FLi (Pnma) was studied in r2SCAN, where its atomic volume equals 8.8 A^3/atom. Experimentally, FLi (Fm-3m) has a volume of 8.17 Å³/atom (diffraction). S₂TlV₁₅ (I4/mmm) was studied in r2SCAN, where its atomic volume equals 14.7 A^3/atom. Ba₃Ru₈Sc₁₀ (P4/mmm) was studied in r2SCAN, where its atomic volume equals 25.6 A^3/atom. Within r2SCAN, Cd₃HgO₄ (I4̄2m) is found to have an atomic volume of 16.7 A^3/atom. Within r2SCAN, CScSiY₂ (Cmcm) is found to have an atomic volume of 20.5 A^3/atom. AsS₃Sb (P2₁/c) was studied in r2SCAN+rVV10, where its atomic volume equals 24.9 A^3/atom. Within r2SCAN+rVV10, La₇RbSb₄Te₄ (R3̄m) is found to have an atomic volume of 35.9 A^3/atom. AgBaC₄ (P6/mmm) was studied in r2SCAN+rVV10, where its atomic volume equals 16.8 A^3/atom. FeMnNb₂RuSi (P2₁/m) was studied in r2SCAN, where its atomic volume equals 14.1 A^3/atom. Co₅Y (P6/mmm) was studied in r2SCAN, where its atomic volume equals 13.8 A^3/atom. Experiment gives Co5Y (P6/mmm) a volume of 13.88 Å³/atom (diffraction). Ti2HgO (P-3m1) was studied in r2SCAN, where its atomic volume equals 14.3 A^3/atom. Within r2SCAN, BeCu₄ (P4/mmm) is found to have an atomic volume of 10.7 A^3/atom. ScHf6TiN10 (Cm) was studied in r2SCAN, where its atomic volume equals 11.5 A^3/atom. Within r2SCAN, K₃PoSc₃Se₅ (Cm) is found to have an atomic volume of 27.5 A^3/atom. Within r2SCAN, La4AsN3 (Pmmn) is found to have an atomic volume of 23.4 A^3/atom. Within r2SCAN+rVV10, F₈NaO₄Rb₄VW (Cm) is found to have an atomic volume of 16.2 A^3/atom. Within r2SCAN+rVV10, As₂BiO₆P (P1̄) is found to have an atomic volume of 14.9 A^3/atom. Within r2SCAN, Ni₂Pd₄Sb₂Zn₅ (R3̄m) is found to have an atomic volume of 16.2 A^3/atom. Within r2SCAN, Ba5Hf4NbN10 (P4/n) is found to have an atomic volume of 17.7 A^3/atom. Within r2SCAN, AsZr (Cmcm) is found to have an atomic volume of 19.7 A^3/atom. Experimentally, AsZr (P63/mmc) has a volume of 20.16 Å³/atom (diffraction). CrVO4-type InO₄P was studied in HSEsol, where its atomic volume equals 11.9 A^3/atom. Experiment gives InO4P (Cmcm) a volume of 11.75 Å³/atom (diffraction). GaCr8Te16 (R-3m) was studied in r2SCAN+rVV10, where its atomic volume equals 26.4 A^3/atom. Al₂As₄HgSi (I2₁2₁2₁) was studied in r2SCAN+rVV10, where its atomic volume equals 23.1 A^3/atom. CoNi₃Pt₂ (P3̄m1) was studied in r2SCAN, where its atomic volume equals 12.6 A^3/atom.